{"formula": "orthorhombic Sn2Ge4SiC", "sg": "No. 42", "case": "+2.4% [001] uniaxial strain", "xc": "HSE03", "volume [Å³/atom]": 22.2}
{"formula": "trigonal TaMo2Si2C5", "sg": "No. 156", "xc": "r²SCAN", "volume [Å³/atom]": 12.1}
{"formula": "trigonal CsLiTeCl6", "sg": "No. 149", "case": "4 GPa", "xc": "PBEsol", "volume [Å³/atom]": 26.1}
{"formula": "orthorhombic WMoRuCu", "sg": "No. 25", "xc": "HSE06", "volume [Å³/atom]": 14.1}
{"formula": "EuLiSF", "sg": "P4/nmm", "xc": "SevenNet-l3i5 (machine-learned potential)", "volume [Å³/atom]": 17.4}
{"formula": "tetragonal TaMoVCrC2", "sg": "No. 99", "case": "+1% [110] uniaxial strain", "xc": "PBEsol", "volume [Å³/atom]": 11.3}
{"formula": "tetragonal In2AsN", "sg": "No. 123", "xc": "r²SCAN", "volume [Å³/atom]": 18.1}
{"formula": "monoclinic Y2ScAg3O6", "sg": "No. 12", "xc": "LDA", "volume [Å³/atom]": 14.8}
{"formula": "omega-phase niobium", "experiment": "Nb (Im-3m): volume = 17.98 Å³/atom (diffraction)", "xc": "LDA", "volume [Å³/atom]": 17.4}
{"formula": "Sn3Ge3C4", "sg": "R3m", "xc": "PBEsol", "volume [Å³/atom]": 16.2}
{"formula": "wurtzite zinc telluride", "experiment": "volume = 27.59 Å³/atom (diffraction)", "xc": "PET-OMat-S+D3(BJ) (machine-learned potential)", "volume [Å³/atom]": 28.2}
{"formula": "orthorhombic magnesium sulfate", "sg": "No. 63", "experiment": "volume = 10.96 Å³/atom (4 K, diffraction)", "xc": "r²SCAN", "volume [Å³/atom]": 10.9}
{"formula": "orthorhombic AlB2P2As", "sg": "No. 44", "case": "+0.5% equibiaxial strain in (100)", "xc": "PBEsol", "volume [Å³/atom]": 15.0}
{"formula": "LaPtIn3", "sg": "I4mm", "xc": "PBEsol", "volume [Å³/atom]": 24.2}
{"formula": "trigonal Mn3HgS2Te2", "sg": "No. 156", "xc": "HSE06", "remark": "not the ground state", "volume [Å³/atom]": 28.2}
{"formula": "cubic ordered Sn0.5Ge0.5", "sg": "No. 216", "xc": "r²SCAN", "volume [Å³/atom]": 28.8}